Simulation summary

- LiCo4Se4 (space group Pmm2): r2SCAN meta-GGA current spin polarisation (positive for majority spin) 0.0 %
- beta-BiFeO3 (space group Pnma): PBEsol+DMFT at 600 K magnetic-ion contribution to the states at the poorer edge of that gap 17 %
- NbNiB (space group F-43m): DFT (PBE) cell volume per atom 12.2 Å^3/atom [observed: NbNiB (Cmcm): volume 11.41 Å³/atom (diffraction)]
- MnZrF6 (space group P42/m): r²SCAN+U magnetic moment 0.00 Bohr magnetons per atom
- KMn(SeO4)2 (space group P-1): a test of r²SCAN's magnetic order (no splitting calculated) average altermagnetic spin splitting (HSE06) 0.000 eV
- ZrCoRuAl (space group I-4m2): r2SCAN meta-GGA maximum local moment m_max 0.98 μ_B, volume magnetization μ0M 0.00 T, abs((N_↑ − N_↓)/(N_↑ + N_↓)) at EF 0.0 %, ferromagnetic stabilization energy relative to the lowest competing magnetic order -31 meV per magnetic atom
- Rb2BaS2 (space group P-3m1): r2SCAN meta-GGA mass per unit volume 3.48 g/cm³, decomposition energy ΔEd (compound minus competing phases) 82 meV/atom, atomization energy per atom 3.50 eV per atom
- Mg2Ni3O8 (space group R-3m): r²SCAN+U mass per unit volume 4.35 g/cm³